First-principles data

| compound | symmetry | system | experimental value | theory | theoretical band gap [eV] |
|---|---|---|---|---|---|
| Al2GaP3 | Imm2 | - | - | B3LYP | 2.91 |
| P4SSc4Zn | R3m | - | - | HSE06 | 2.12 |
| Hf2LaZn | P4/mmm | - | - | HSE06 | 0.00 |
| IrSi5Ti2 | C222 | cell parameters taken from Ti2IrAl5 | - | TM | 0.00 |
| NiTi | P21/m | -1% uniaxial strain along [100] | unstrained NiTi (martensite, P21/m): band gap 0 eV (metallic, no gap) | r²SCAN | 0.00 |
| MgO | P42/mnm | -1.5% uniaxial strain along [110] | unstrained MgO (rock salt, Fm-3m): band gap 7.83 eV | SCAN+rVV10 | 4.10 |
| strontium triarsenide (SrAs3) | C2/m | - | - | HSE06 | 0.85 |
| GaSrZn3 | I4mm | - | - | PBEsol | 0.00 |